DFT results

Crystal  Symmetry  Case  Theory  Result  experimental value
CSiO4  I41md  +2.4% [110] uniaxial strain  PBEsol+D3  hole effective mass m_h* harmonically averaged over directions 2.056 m0  -
ordered Hf1.5Zr0.5N  Amm2  at a pressure of 10 GPa  DFT (PBEsol)  volume 15 A^3/atom  -
Sr2NbTiO6  P4/mmm  (001) in-plane biaxial strain of -0.5%  DFT (PBEsol)  calculated energy band gap 0.0 eV  -
W3Al  Pm-3n  -  AM05  average DOS within approximately ±0.2 eV of the Fermi level 0.411 states/eV per atom  -
Al4NAsSb2  R3m  -  DFT-LDA  volume 22 A^3/atom  -
IrNiSi  F-43m  at the lattice parameters of CoNiSi  DFT-LDA  Fermi-surface average of v_F 4.526 10⁵ m/s; C11 423.5 GPa; C12 382.9 GPa; C44 -42.39 GPa  -
zinc-blende GaAs  F-43m  -  PET-OMAD-S (machine-learned potential)  arithmetic mean of the Voigt and Reuss shear moduli 37.59 GPa; modulus of elasticity (Hill average) 94.23 GPa; C11 97.14 GPa; C12 46.93 GPa; C44 49.27 GPa; Poisson's ratio ν_H in the Hill approximation 0.253  shear modulus = 48.7 GPa, Young's modulus = 118 GPa, C11 = 119 GPa (300 K), C12 = 53.72 GPa (zincblende, single crystal, 298 K, adiabatic), C44 = 59.4 GPa (at room temperature, on a single crystal), Poisson's ratio = 0.24
HInO2  Pmn21  +3% [001] uniaxial strain  DFT (PBE)  calculated energy band gap 1.9 eV  HInO2 (Pmn21): optical gap = 3.7 eV (at an unstated temperature, by diffuse reflectance, on a powder)